DFT results

We ran r²SCAN on the PtNi<sub>5</sub>(101) surface (space group P4/mmm) (12.5 Å slab) and found that its surface energy is 2.11 J/m2. We ran N12 on LiRhSe<sub>2</sub> (space group P-3m1) and found that its bulk modulus is 62 GPa. We ran HSE06 on the Li<sub>4</sub>ZnN<sub>2</sub>(11-20) surface (space group R-3m) (3.6 Å slab) and found that its mean distance to the nearest neighbour is 1.905 Å, its distance between the film's outermost nuclei is 1.907 Å and its shortest distance between two atoms is 1.834 Å. When the MgTi<sub>4</sub>Rh<sub>5</sub>(110) surface (space group P4/mmm) (6.6 Å slab) is calculated with r2SCAN+SOC (remark: doubtful: it includes the strain energy of another functional's geometry), the surface energy is 1.75 J/m2. We ran optB88-vdW on a neutral Se-on-S antisite (site 3 of 7) in TaMo<sub>3</sub>S<sub>7</sub>Se (space group P3m1) (vs. pure elements, 48 atoms/cell) (remark: doubtful: it includes the strain energy of another functional's geometry) and found that its formation energy is 0.80 eV. When the (10-10) surface of LiTl2TiCl6 (space group P-3m1) (17.8 Å film) is calculated with r²SCAN, the largest spin moment on one atom is 0.850 μB. When Pt<sub>4</sub>Pd<sub>5</sub>Ge<sub>4</sub> (space group I4/m) is calculated with PBEsol, the formation energy is -0.45 eV/atom. When Cu substituting for Pt in PtB (space group R-3m) (1 in 14) is calculated with PBEsol, the density of states within about 0.4 eV of the Fermi level is 0.183 states/eV per atom. When a neutral C interstitial defect in HfTa<sub>2</sub>Nb<sub>3</sub>N<sub>6</sub> (space group P-6m2) (vs. pure elements, 48 atoms/cell) is calculated with PBEsol, the formation energy is 5.23 eV. We ran HISS on the (100) surface of TiIn3 (space group I4/mmm) (4.2 Å film) (remark: doubtful: it includes the strain energy of another functional's geometry) and found that its surface energy is 1.11 J/m2. When the Rh<sub>4</sub>Cu(10-11) surface (space group R-3m) (9.2 Å slab) is calculated with HSE12s (remark: doubtful), the density of states within about 0.2 eV of the Fermi level is 0.805 states/eV per atom. When Zn substituting for Ag (site 3 of 3) in PdNi2Ag3In9 (space group P3m1) (1 in 9) is calculated with r²SCAN, the lattice constant a is 4.614 Å, the lattice constant c is 16.54 Å, the mean distance from the doped site to its 11 nearest neighbours is 2.899 Å and the change in volume per atom is -0.135 %. We ran PBEsol on MgAg<sub>2</sub>TiS<sub>4</sub> (space group I-4) and found that its elastic constant C13 is 59.53 GPa, its elastic constant C33 is 75.28 GPa, its elastic constant C44 is 14.22 GPa, its Poisson's ratio (Hill average) is 0.413, its longitudinal speed of sound in a polycrystal is 4.542 km/s and its transverse speed of sound in a polycrystal is 1.745 km/s. We ran PET-OMat-S+D3(BJ) (machine-learned potential) on a neutral vacant Yb site in Yb<sub>2</sub>RuH<sub>6</sub> (space group Fm-3m) (vs. pure elements, 36 atoms/cell) and found that its formation energy is 1.23 eV. We ran HSE06 on Cs<sub>2</sub>TaBr<sub>6</sub> (space group P-3m1) and found that its density of states within about 0.2 eV of the Fermi level is 0.888 states/eV per atom. We ran PBEsol on Zn12Si5GeO24 (space group P1) and found that its hole mass (harmonic mean over directions) is 3.078 m_e, its highest zone-centre vibration of the computed cell is 943.5 cm⁻¹ and its energy of mixing from Zn2SiO4 and Zn2GeO4 in the R-3 structure is 1.344 meV/atom. When Mn<sub>12</sub>Ge<sub>2</sub>SnSi (space group Fm-3) is calculated with SevenNet-0 (machine-learned potential), the transverse speed of sound in a polycrystal is 2.386 km/s and the elastic Debye temperature is 350.5 K. We ran PBEsol on the (100) surface of TiFe2Co5 (space group I4/mmm) (7.7 Å film) (remark: doubtful) and found that its density of states within about 0.2 eV of the Fermi level is 0.966 states/eV per atom, its spin polarisation near the Fermi level is -56.86 % and its largest spin moment on one atom is 2.902 μB. When Ge substituting for Bi in SrBi<sub>2</sub>O<sub>6</sub> (space group P-31m) (on 1 of 6 sublattice sites) is calculated with PBEsol, the substitution energy is -0.87 eV. When CaCuSi2 (space group Cmcm) is calculated with SOGGA, the density of states within about 0.4 eV of the Fermi level is 0.303 states/eV per atom. When PtIn<sub>5</sub> (space group C2/m) is calculated with MS-B86bl, the density of states within about 0.4 eV of the Fermi level is 0.239 states/eV per atom. We ran HSE12s on the Ba<sub>2</sub>YO<sub>3</sub>F(100) surface (space group P4/nmm) (8.7 Å slab) and found that its calculated band gap is 3.80 eV. When Mn2Ga2Ge (space group P-3m1) is calculated with MVS, the density of states within about 0.2 eV of the Fermi level is 0.528 states/eV per atom, the spin polarisation near the Fermi level is -55.40 % and the largest spin moment on one atom is 2.649 μB. We ran MS-PBEl on A15 V3Sn (space group Pm-3n) and found that its density of states within about 0.4 eV of the Fermi level is 1.276 states/eV per atom. We ran PET-OMAD-S (machine-learned potential) on the (110) surface of AgCu3 (space group P4/mmm) (9.5 Å film) and found that its surface energy is 1.52 J/m2. We ran r²SCAN on Y<sub>3</sub>FeAg (space group P2<sub>1</sub>/m) and found that its shortest distance between two atoms is 2.111 Å. We ran r2SCAN+D3(BJ) on a nanosheet of SnAu<sub>2</sub>F<sub>8</sub> (space group P-1) (1 layer thick) and found that its electron affinity is 7.23 eV. When a neutral N interstitial defect in FeRh<sub>4</sub> (space group I4/mmm) (25-atom supercell) is calculated with HSE06 (remark: not the ground state), the net spin moment of the cell is 19.67 μB and the largest spin moment on one atom is 3.611 μB. We ran r²SCAN on Ge substituting for Sn in Ti<sub>2</sub>NbSn (space group P4<sub>2</sub>/mmc) (on 1 of 8 sublattice sites) and found that its substitution energy is -0.44 eV. When the CoV(110) surface (space group Pm-3m) (10.1 Å slab) is calculated with r²SCAN (remark: doubtful), the surface energy is 2.81 J/m2. When wurtzite BP is calculated with PET-MAD-S 1.6 (machine-learned potential), the volume is 11.7 Å³/atom. Experimentally, BP (F-43m) has a volume of 11.68 Å³/atom (diffraction). We ran r2SCAN+SOC on the Ba<sub>3</sub>Au<sub>4</sub>Cu<sub>2</sub>(110) surface (space group C2/m) (8.5 Å slab) and found that its work function is 2.75 eV.